Simulation summary

Within r2SCAN, Zr2Cu (P63/mmc, No. 194) is found to have a net magnetic moment μ of 0.48 Bohr magnetons per atom.

monoclinic MnSb2S4 (C2/m) was studied in r2SCAN+rVV10, where its density equals 4.01 g cm⁻³, its formation energy with respect to competing phases equals 69 meV/atom and its cohesive energy equals 3.53 eV/atom. Measurements on MnSb2S4 (Pnma) find a density of 4.512 g/cm³ (single crystal, 295 K, X-ray density, single-crystal X-ray diffraction).

Rb2CuAsSe4 (Fddd, No. 70) was studied in r2SCAN+rVV10, where its formation energy with respect to competing phases equals 39 meV/atom.

Within r2SCANh, β-ZrMo2O8 is found to have a volume of 13.0 Å^3/atom. Measurements on ZrMo2O8 (C2/c) find a volume of 13.00 Å³/atom (diffraction).

FeGe2N4 (I-42d, No. 122) was studied in r2SCAN, where its maximum local magnetic moment equals 3.26 μB, its magnetization equals 0.57 T, its spin polarization ratio at the Fermi energy (absolute value) equals 100 % and its magnetic energy difference ΔE = E_other − E_FM (lowest-energy other order) equals 39 meV per magnetic atom.

Within HSE06, DyBS3 (P63/m, No. 176) (remark: 4f levels left out) is found to have a calculated minimum direct energy gap of 2.88 eV.

Within PBE, Be2(HSO4)2(SO4) (P1, No. 1) is found to have a volume of 12.8 Å^3/atom.

Within r2SCAN+U, CsCrF3 (P3121, No. 152) is found to have a volume of 16.6 Å^3/atom.

Within r2SCAN, Y2SnICl (P2/m, No. 10) is found to have a net magnetic moment μ of 0.00 Bohr magnetons per atom.

Ba3Ag2AuP3 (Cmcm, No. 63) was studied in r2SCAN+rVV10, where its calculated electronic band gap equals 0.11 eV.

Within r2SCANh, ordered Ba0.5Ca0.5ThO3 (Pmc21, No. 26) is found to have a volume of 17.0 Å^3/atom.

Li2BeCl4 (Fd-3m) was studied in HSE06, where its calculated electronic band gap equals 7.08 eV.

AlSiCN (P3m1) was studied in r2SCAN, where its shear elastic modulus equals 157 GPa and its modulus of elasticity in tension equals 380 GPa.

Within r2SCAN, Pd2Tl (P63/mmc) is found to have a density of 13.21 g cm⁻³, a formation energy with respect to competing phases of 45 meV/atom, a cohesive energy of 3.64 eV/atom and a DOS at the Fermi level of 0.32 per eV per atom.

Within r2SCAN, 3R-AgCoO2 is found to have a shear elastic modulus of 58 GPa and a modulus of elasticity in tension of 158 GPa.

ScPtAl2 (Cmcm, No. 63) was studied in r2SCAN, where its calculated electronic band gap equals 0.00 eV.

Within r2SCAN, La2AlGe2 (Cmcm, No. 63) is found to have an enthalpy of formation of -0.81 eV/atom.

Within r2SCAN+rVV10, Hf3S (I-4, No. 82) is found to have an enthalpy of formation of -0.79 eV/atom.

Within r2SCAN+rVV10, Ag8Ge (I4/mmm, No. 139) is found to have an enthalpy of formation of 0.06 eV/atom.

Within PBE, Ho4GeO4 (Cmmm, No. 65) is found to have a volume of 20.2 Å^3/atom.

Within HSE06, Mo2O5 (C2/c) is found to have a maximum local magnetic moment of 1.39 μB and a magnetization of 0.00 T.

Within r2SCAN, ScCo3 (Pm-3m, No. 221) is found to have an enthalpy of formation of -0.02 eV/atom.

Within LDA, SbAs3Se6 (P21) is found to have a volume of 23.5 Å^3/atom.

K2PtBr6 (P21/c, No. 14) was studied in PBE, where its enthalpy of formation equals -1.01 eV/atom. Measurements on K2PtBr6 (Fm-3m) find a formation enthalpy of -1040 kJ/mol (single crystal, 298 K).